DFT results

| compound | space group | functional | volume [Å³ per atom] | observed |
|---|---|---|---|---|
| ordered Cd0.5Zn0.5As2 | P2_1/c | DFT (r2SCAN) | 25.2 | - |
| PdSrBaO3 | Fddd | r²SCAN+rVV10 | 16.1 | - |
| CrO2 | Pnma | DFT (r2SCAN) | 10.3 | CrO2 (P42/mnm): volume 9.50 Å³/atom (diffraction) |
| Mg3La2Li | R-3m | DFT (r2SCAN) | 27.9 | - |
| DyBO3 | R-3c | DFT (r2SCAN) | 11.9 | - |
| GaZn2CuS4 | P222_1 | DFT (r2SCAN) | 19.1 | GaZn2CuS4 (I-42m): volume 19.03 Å³/atom (299 K, diffraction) |
| Zr3YNaCs8As8 | P222 | DFT (r2SCAN) | 39.2 | - |
| BiSrKTeO6 | Pc | DFT (r2SCAN) | 14.6 | - |
| RhZrSi | P-62m | DFT (PBEsol) | 15.7 | - |
| Al4SiTe4 | I-4 | HSEsol | 28.6 | - |
| HgSi18C18 | P-3m1 | DFT (r2SCAN) | 10.7 | - |
| Ga3Ir2Os2Hf | R3m | DFT (PBEsol) | 14.5 | - |
| NbCsO2F2 | Pc | DFT (r2SCAN) | 17.0 | - |
| Be5La4B11O27F | P1 | r²SCAN+rVV10 | 8.5 | - |
| Sn2O | R-3m | DFT (r2SCAN) | 31.8 | - |
| Te2O5 | P21 | hybrid DFT (HSE06) | 14.4 | volume 13.85 Å³/atom (diffraction) |
| PbDy3C | Pm-3m | DFT (r2SCAN) | 23.4 | - |
| TiSc4O8 | Amm2 | DFT (r2SCAN) | 12.9 | - |
| NaLiCu2H4 | I-42m | hybrid DFT (HSE06) | 9.9 | - |
| BaTa2O6 | P4/mmm | DFT (r2SCAN) | 14.1 | - |
| CuPtCl4 | Pbam | r²SCAN+rVV10 | 22.7 | - |
| ScIn6Sn | P4/mmm | DFT (r2SCAN) | 24.8 | - |
| La3Mg | P4/mmm | DFT (r2SCAN) | 34.3 | - |
| oP10-FeB4 | - | DFT (r2SCAN) | 7.1 | volume 7.28 Å³/atom (diffraction) |